According to GGA-PBE, ZrSe2 [P21/c] has a calculated band gap of 0.2 eV. Measurements on ZrSe2 (1T, P-3m1) find a band gap of 1.2 eV.

According to SevenNet-0 (machine-learned potential), MgPtO2 [R-3m] has a volume of 12 Å³/atom.

According to GGA-PBE, LiZnP [F-43m] (+2% biaxial strain in the (001) plane, other dimensions held) (remark: doubtful) has a static permittivity of 18. When unstrained LiZnP (zincblende, F-43m) is measured, the static permittivity is 9.6.

According to GGA-PBE, cubic perovskite SrTaO3 has a volume of 13 Å³/atom.

According to PET-OMat-S (machine-learned potential), ordered GeS0.5Se0.5 [R-3m] has a shear modulus (Hill average) of 33.92 GPa, a Young's modulus (Hill average) of 85.04 GPa, an elastic constant C11 of 102.0 GPa, an elastic constant C12 of 28.88 GPa, an elastic constant C13 of 43.28 GPa and an elastic constant C33 of 82.95 GPa.

At the rev-vdW-DF2 level, Ge3Ga2Te6 [R3m] ((0001) plane strained biaxially by +2%) shows a lattice constant a of 4.191 Å, a lattice constant c of 60.26 Å, a density of 6.104 g/cm³, a mean distance to the nearest neighbour of 2.843 Å, a shortest distance from Te to its first shell of neighbours of 2.821 Å and a longest distance from Te to its first shell of neighbours of 3.006 Å.

According to rev-vdW-DF2, WReS4 [P-6m2] (with the lattice vectors of TiReS4) has a density of states within about 0.2 eV of the Fermi level of 0.501 states/eV per atom.

According to GGA-PBE, cubic VN has a volume of 9 Å³/atom. As measured, it has a volume of 8.77 Å³/atom (diffraction).

At the SCAN level, Hf2SiRuN4 [Pmmm] shows a density of states within about 0.2 eV of the Fermi level of 0.179 states/eV per atom, a spin polarisation near the Fermi level of 44.77 % and a largest spin moment on one atom of 1.252 μB.

At the GGA-PBE level, an atomically thin sheet of Ge2PtS3Se3 (with the lattice vectors of Sn2PtS3Se3) (remark: doubtful) shows a mean electron mass of 0.58 m_e.

At the GGA-PBE level, Au4PbSiP4 [Amm2] shows a density of states within about 0.2 eV of the Fermi level of 0.313 states/eV per atom.

According to rSCAN, SrC2-II [C2/c] ([001] axis strained uniaxially by -3%) has a mean electron mass of 0.51 m_e.

At the MACE-MPA-0+D3(BJ) (machine-learned potential) level, ordered Ta0.25Nb0.75Sb [Cm] shows an energy of formation of -0.1 eV/atom.

According to SevenNet-0 (machine-learned potential), SnHf3O8 [P3m1] ((0001) plane strained biaxially by -0.8%) has a volume of 30 Å³/atom.

At the GGA-PBE level, V4AlC3 MAX phase [P63/mmc] shows an energy of formation of -0.5 eV/atom.

According to r²SCAN, inverse spinel Mg2SnO4 [Imma] has a bulk modulus of 147 GPa.

At the LDA level, WS2 [P63/mmc] ((0001) plane strained biaxially by +3.6%) shows a calculated smallest direct gap of 1.385 eV. In experiments on WS2 (P63/mmc), the smallest direct gap is 1.97 eV (roughly, as the A exciton's energy, at an unstated temperature, by spectroscopic ellipsometry, on exfoliated multilayer flakes).

According to HSE03, BaPbTi2O6 [Amm2] ((001) plane strained biaxially by -1.5%) has a calculated band gap of 3.2 eV.

At the LDA level, Fe2Co2N [P4/mmm] shows a density of states within about 0.2 eV of the Fermi level of 1.084 states/eV per atom, a spin polarisation near the Fermi level of -22.48 % and a largest spin moment on one atom of 2.154 μB.

According to r²SCAN, Cd3SSeTe [P3m1] has a density of 5.363 g/cm³, a mean distance to the nearest neighbour of 2.651 Å, a lattice constant a of 4.385 Å, a lattice constant c of 21.42 Å and a mean distance from the Cd site to its 4 nearest neighbours of 2.687 Å.

At the LDA level, ordered ZnSe0.5Te0.5 [P3m1] shows a volume of 25 Å³/atom.

At the PBE+D3(BJ) level, ordered SnSe0.75S1.25 [Cm] ((001) plane strained biaxially by +2.25%) shows a hole mass (harmonic mean over directions) of 0.533 m_e, an energy relative to the unstrained cell of 9.104 meV/atom and a mean in-plane stress, positive in tension of 2.665 GPa.

According to rVV10, ordered W0.75Mo0.25O2 [P-6m2] has an elastic constant C33 of 67.79 GPa and an elastic constant C44 of 11.93 GPa.

According to SevenNet-l3i5 (machine-learned potential), ScGa2AlO6 [Cm] has a shear modulus (Hill average) of 69.87 GPa, a Young's modulus (Hill average) of 181.4 GPa, a Poisson's ratio (Hill average) of 0.298, a longitudinal speed of sound in a polycrystal of 7.326 km/s, a transverse speed of sound in a polycrystal of 3.930 km/s and an elastic Debye temperature of 582.5 K.